Simulation summary

- molybdic oxide-II in P21/m: r2SCAN crystal density 4.60 g/cm³, formation energy ΔE_cp relative to the most competing phases 28 meV per atom, E_coh 5.58 eV/atom [lab value: MoO3 (Pnma): density = 4.7 g/cm³ (298 K); MoO3 (orthorhombic, Pnma): cohesive energy = 2136 kJ/mol (atomization energy at 0 K)]
- CaNbO3 in Pnma: r2SCAN cell volume per atom 12.2 Å^3/atom
- thallous sulfide in P31m: r²SCAN, of the electrons alone, at long wavelengths double refraction 0.115, index of refraction 3.469
- KSn2SbTe4 in C2/m: r²SCAN+rVV10 ΔE_f -0.44 eV/atom
- tolbachite (cupric chloride): r²SCAN+rVV10 electric field gradient V_zz at the Cu site -12.14 10²¹ V/m², field-gradient asymmetry (V_xx − V_yy)/V_zz at the Cu nucleus 0.03, quadrupole resonance frequency ν_NQR of ⁶³Cu 32.29 MHz, ⁶³Cu nuclear quadrupole coupling constant (NQCC) 64.57 MHz
- Ba1 Si4 in R-3m: r2SCAN cell volume per atom 23.7 Å^3/atom
- antifluorite potassium chloroplatinate in Fm-3m: r²SCAN+rVV10 crystal density 3.58 g/cm³, formation energy ΔE_cp relative to the most competing phases -145 meV per atom, E_coh 3.28 eV/atom [lab value: density = 3.499 g/cm³ (cubic, 297 K)]
- Ba2LaNbO6 in C2/m: r2SCAN cell volume per atom 16.2 Å^3/atom [lab value: volume = 15.61 Å³/atom (300 K, diffraction)]
- MoRuBe2 in Fm-3m: PBE calculated band gap E_g 0.00 eV
- Cd1 La1 Se3 Tl1 in R3m: r2SCAN calculated band gap E_g 1.65 eV
- LiMgGaSn in P4mm: r2SCAN ΔE_f -0.19 eV/atom
- C1 S4 Si1 Ta2 in P-3m1: r²SCAN+rVV10 crystal density 6.54 g/cm³, formation energy ΔE_cp relative to the most competing phases 70 meV per atom, E_coh 6.11 eV/atom, DOS at E_F 0.16 per eV per atom